| formula | space group | theory | result | observed |
|---|---|---|---|---|
| monoclinic Hf2Bi | C2/m | r2SCAN | formation energy from the elements -0.21 eV per atom | - |
| NiAs-type MnSb | P63/mmc | r2SCAN | bulk modulus 54 GPa | - |
| orthorhombic YTe3 | Cmcm | r2SCAN+rVV10 | mass density 6.53 g/cc; energy relative to competing phases -21 meV per atom; cohesive energy per atom 4.05 eV per atom; N(EF) 0.20 per eV per atom | - |
| InVO4 | P-1 | HSE06 | formation energy from the elements -2.11 eV per atom | - |
| tetragonal Mo5Si3 (112) surface | I4/mcm | PBEsol | E_vac − EF 4.28 eV | - |
| orthorhombic Ba3Cd2In3 | Cmcm | r2SCAN+rVV10 | formation energy from the elements -0.51 eV per atom | - |
| α-ThSi2-type LaSi2 | I4_1/amd | r2SCAN | volume 21.8 Å³ per atom | - |
| tetragonal PbSbO2I | I4mm | evGW0 from r2SCAN | minimum direct band gap (evGW0) 3.10 eV | PbSbO2I (alloy, I4/mmm): band gap = 2.48 eV (UV/Vis diffuse reflectance) |
| monoclinic Sc8Co2Ru | C2/m | r2SCAN+rVV10 | magnetic moment per atom 0.00 Bohr magnetons per atom | - |
| rhombohedral Co4Ga3Sn (11-20) surface | R-3m | r2SCAN | OH adsorption energy (r2SCAN) -0.50 eV; Cl adsorption energy (r2SCAN) -1.12 eV; E_ads(Cl) − E_ads(OH) (r²SCAN) -0.617 eV | - |
| orthorhombic In2SnSe4 | Fddd | r2SCAN+rVV10 | volume 27.9 Å³ per atom | - |
| tetragonal SrAu4Cd2 (101) surface | I4/mmm | r2SCAN | surface energy γ 0.82 J m⁻² | - |